Formula & Symmetry & Case & experiment & Functional & Remark & Result \\
\hline
HgGa$_2$Se$_2$ & P$\bar{6}$m2, No. 187 & - & - & r2SCAN+rVV10 & - & mass density 6.33 g/cm³; cohesive energy of the solid 2.94 eV/atom \\
SbTeI & R3m & - & - & r2SCAN+rVV10 & - & electron DOS mass 0.39 m₀; lightest principal electron mass 0.30 m₀; effective electron mass m$_n$* in the direction of largest mass 0.70 m₀; CB to CB+1 separation ΔE at the CBM k-point 0.50 eV; m*$_{DOS}$,h 1.43 m₀; lowest hole effective mass in any crystal direction 0.51 m₀ \\
In$_2$Ga$_4$O$_9$ & C2/m, No. 12 & - & - & an optimally tuned hybrid with spin-orbit coupling & - & computed VBM–CBM gap 4.47 eV \\
CuHgSBr & Pna2$_1$, No. 33 & - & - & r2SCAN+rVV10 & - & total magnetic moment per atom 0.00 μ_B/atom \\
Ca$_5$Zn$_3$ & I4/mcm, No. 140 & - & - & r2SCAN+rVV10 & - & total magnetic moment per atom 0.00 μ_B/atom \\
YBiCu2S4 & No. 156 & - & - & r2SCAN & - & mass density 5.48 g/cm³ \\
ordered Ba$_{0.5}$Sr$_{0.5}$ & Pm$\bar{3}$m, No. 221 & wavelength: 633, thickness: 10 & - & r2SCAN & - & minimum ħω_p over polarizations 2.33 eV; E$_p$,mid/E$_p$,max of the three principal plasma energies 1; spectral reflectance at 633 nm 66 %; Q$_{LSP}$ (−ε′/ε″) at 633 nm 1.11; L* colour parameter 82; a* 0.00 \\
Li$_8$N$_2$Te & I4$_1$md, No. 109 & - & - & HSE06 & - & computed minimum direct band gap 3.57 eV; mass density 2.72 g/cm³; formation energy with respect to competing phases -31 meV atom⁻¹ \\
CaHgOCl$_2$ & C2/m, No. 12 & - & - & r2SCAN+rVV10 & - & bulk modulus K 38 GPa \\
RbYSnF$_6$ & P2$_1$/m, No. 11 & - & - & r2SCAN & - & cell volume per atom 17.7 Å³/atom \\
2H-LiNbS$_2$ & - & - & - & G₀W₀@r2SCAN (with r2SCAN's spin-orbit coupling added) & - & computed E$_g$^dir (G0W0+SOC) 1.99 eV; computed energy of the minimum direct gap above E$_g$ in G₀W₀ with SO coupling 0.84 eV \\
MgHf$_4$Se$_8$ & R$\bar{3}$m, No. 166 & - & - & r2SCAN & - & total magnetic moment per atom 0.00 μ_B/atom \\
K$_4$Ba$_2$Bi$_2$O & I4/mmm, No. 139 & - & - & r2SCAN & - & high-frequency dielectric constant ε$_∞$ 7.12 \\
Ba$_2$Ga$_3$SnH$_3$ & P3m1, No. 156 & - & - & PBE & - & total magnetic moment per atom 0.00 μ_B/atom \\
In$_2$Ge$_2$O$_7$ & Fd$\bar{3}$m, No. 227 & - & In2Ge2O7 (C2/m): volume = 12.73 Å³/atom (300 K, diffraction) & r2SCAN & - & cell volume per atom 10.5 Å³/atom \\
LiBH4 & P63mc & - & LiBH4 (phase not stated): density = 0.66 g/cm³ (298 K, orthorhombic) & r2SCAN & - & mass density 0.76 g/cm³; formation energy with respect to competing phases 46 meV atom⁻¹; cohesive energy of the solid 3.18 eV/atom \\
URu3B & No. 221 & - & - & r2SCAN & - & computed VBM–CBM gap 0.00 eV \\
Li$_2$OsSi & P4/nmm, No. 129 & - & - & r2SCAN & - & total magnetic moment per atom 0.00 μ_B/atom \\
TlCaBr3 & Cmcm & - & - & r2SCAN+rVV10 & without LO-TO splitting & ω$_{max}$(Γ) 220 1/cm \\
NaZnMoO$_4$(OH) & Pnma, No. 62 & - & - & r2SCAN+rVV10 & - & E$_{form}$ -1.92 eV/atom \\
CaPt & Cmcm, No. 63 & - & - & r2SCAN & - & E$_{form}$ -0.94 eV/atom \\
Sn$_3$Sb$_2$Te$_3$ & Pm$\bar{3}$m, No. 221 & - & - & r2SCAN & - & width of the hyperbolic energy window 0.00 eV; metric chroma (C*) 2; L* colour parameter 90; a* -2; b* (yellowness/blueness) -1; minimum ħω_p over polarizations 4.22 eV \\
NaLiCdO2 & P3m1 & - & - & r2SCAN & - & effective mass of electrons 0.31 m₀ \\
BiGaS$_2$ & Fd$\bar{3}$m, No. 227 & - & - & HSE06 & - & computed VBM–CBM gap 0.00 eV \\
Mo$_2$NiAl$_2$B$_2$ & Cmmm, No. 65 & - & - & r2SCAN & - & cell volume per atom 11.4 Å³/atom \\
Tl2FeIF4 & P21/c & - & - & r2SCAN & or more & effective electron mass m$_n$* in the direction of largest mass 50 m₀ \\
RuOs$_3$AlSi$_3$ & R3, No. 146 & - & - & r2SCAN & - & mass density 12.14 g/cm³; formation energy with respect to competing phases 32 meV atom⁻¹; cohesive energy of the solid 6.50 eV/atom; total density of states (TDOS) at E$_F$ 0.40 per eV per atom \\
Zn$_2$P$_2$S$_6$ & C2/m, No. 12 & - & - & r2SCAN+rVV10 & - & cell volume per atom 19.8 Å³/atom \\
Ba$_3$Zn$_2$As$_2$O$_2$ & R$\bar{3}$m, No. 166 & - & - & r2SCAN with independent particles and r2SCAN's gap, at long wavelengths & - & long-wavelength birefringence in the independent-particle approximation 0.577; n(0) (IPA) 2.90 \\
AlGeTe$_3$ & R$\bar{3}$, No. 148 & temperature: 300, doping: 19 & - & r2SCAN & - & hole Fermi-surface complexity factor (carrier density 10¹⁹ cm⁻³, T = 300 K) 16.5; (S²σ)_max for hole doping (CRTA, τ = 10 fs, T = 300 K) 40.0 μW/(cm K²); maximum p-type power factor along the best axis at 300 K (τ = 10 fs) 51.7 μW/(cm K²); best-to-worst-axis S²σ ratio at 300 K, at the hole concentration that maximizes the best-axis S²σ 3.1 \\
MgSiO3 & Pbcn & - & density = 3.1 g/cm³ (protoenstatite, theoretical density) & r2SCAN & - & mass density 3.10 g/cm³; formation energy with respect to competing phases 6 meV atom⁻¹; cohesive energy of the solid 6.04 eV/atom \\
LiPd$_3$Al$_6$ & P$\bar{3}$m1, No. 164 & - & - & r2SCAN & - & mass density 5.10 g/cm³; formation energy with respect to competing phases 14 meV atom⁻¹; cohesive energy of the solid 4.20 eV/atom; total density of states (TDOS) at E$_F$ 0.29 per eV per atom \\